Simulation summary

compound  space group  theory  remark  cell volume per atom [Å3/atom]  experiment
Nb2SbO7F  Amm2  DFT-LDA  -  12.0  -
InGaN2  C2/m  GFN1-xTB (tight binding)  -  12.6  -
AlGa3N2As2  Fmm2  SevenNet-0 (machine-learned potential)  -  16.9  -
KMnP  P4/nmm  DFT (PBE)  not the ground state  25.5  volume = 23.36 Å³/atom (diffraction)
HfTiO4  C2/m  DFT (PBE)  -  13.1  -
Janus PtSSe  P3m1  PBE+D3(BJ)  -  18.4  -
GaAl5As2P4  Cm  GFN1-xTB (tight binding)  -  17.4  -
MoRe  R-3m  DFT (PBE)  -  15.5  -
ZnCdIn4O8  F-43m  DFT (PBE)  -  13.8  -
KAgAlF5  Pmmm  r2SCAN meta-GGA  -  14.9  -
ZnSn3O4  I4mm  PBE+D3(BJ)  -  17.1  -
beta-AlGaO3  -  DFT (PBE)  -  10.5  -
wurtzite CuCl  P6_3mc  DFT (PBE)  -  20.0  volume = 21.25 Å³/atom (diffraction)
Si8Ge3C  Pm  DFT (PBEsol)  -  17.9  -
In4Al3GaO12  R3  DFT (PBE)  -  11.1  -
6R-TaS2  R3m  PBE+D3(BJ)  -  18.5  TaS2 (Fmm2): volume = 35.06 Å³/atom (diffraction)